- Ca2Ir4ZnGa3 (space group P-4m2): PET-OMAD-S (machine-learned potential) (remark: without LO-TO splitting) maximum zone-center phonon frequency (no LO-TO splitting) 267 cm-1
- ordered Hg0.5Cd0.5S0.5Te0.5 (space group R3m): PET-OMat-S (machine-learned potential) (remark: without LO-TO splitting) maximum zone-center phonon frequency (no LO-TO splitting) 241 cm-1
- ZnTiN2 (space group I41/amd): PET-MAD-S 1.6 (machine-learned potential) (remark: without LO-TO splitting) maximum zone-center phonon frequency (no LO-TO splitting) 534 cm-1
- PdAuSn4 (space group P4/mmm): DFT-PBEsol (remark: without LO-TO splitting) maximum zone-center phonon frequency (no LO-TO splitting) 155 cm-1
- Ta3W2Mo4 (space group P-3m1): MACE-MPA-0 (machine-learned potential) (remark: without LO-TO splitting) maximum zone-center phonon frequency (no LO-TO splitting) 236 cm-1
- CrMo4Ni (space group P3m1): SevenNet-0 (machine-learned potential) (remark: without LO-TO splitting) maximum zone-center phonon frequency (no LO-TO splitting) 263 cm-1
- Ag2SnGeTe4 (space group Fmm2): PET-OMat-S (machine-learned potential) (remark: without LO-TO splitting) maximum zone-center phonon frequency (no LO-TO splitting) 202 cm-1
- Mn2Fe3Pt3 (space group R-3m): PET-OMat-S (machine-learned potential) (remark: not the ground state; without LO-TO splitting) maximum zone-center phonon frequency (no LO-TO splitting) 265 cm-1
- Fr2NaLiSe2 (space group P-4m2): PET-MAD-S 1.6 (machine-learned potential) (remark: without LO-TO splitting) maximum zone-center phonon frequency (no LO-TO splitting) 267 cm-1
- TaAsSe (space group P4/nmm): DFT-PBEsol (remark: without LO-TO splitting) maximum zone-center phonon frequency (no LO-TO splitting) 252 cm-1
- C12H12S4 (space group P21/c), at 3 GPa: r2SCAN+D3(BJ) (remark: without LO-TO splitting) maximum zone-center phonon frequency (no LO-TO splitting) 3137 cm-1
- C8H6N2O2Te4 (space group P-1): rVV10 (remark: without LO-TO splitting) maximum zone-center phonon frequency (no LO-TO splitting) 3055 cm-1
- HfFe5 (space group F-43m): DFT (LDA) (remark: without LO-TO splitting) maximum zone-center phonon frequency (no LO-TO splitting) 425 cm-1
- C10H10Br2N2 (space group P-1), at 1 GPa: rVV10 (remark: without LO-TO splitting) maximum zone-center phonon frequency (no LO-TO splitting) 3149 cm-1
- HfSnSe4 (space group P-3m1), -1% biaxial strain in the (0001) plane: r2SCAN+D3(BJ) (remark: without LO-TO splitting) maximum zone-center phonon frequency (no LO-TO splitting) 269 cm-1
- C14H10 (space group P21), at 3 GPa: rVV10 (remark: doubtful: the cell isn't fully relaxed; without LO-TO splitting) maximum zone-center phonon frequency (no LO-TO splitting) 3166 cm-1; vs experiment: C14H10 (P21) at ambient pressure: highest zone-centre phonon 3088 cm⁻¹ (295 K, Raman scattering)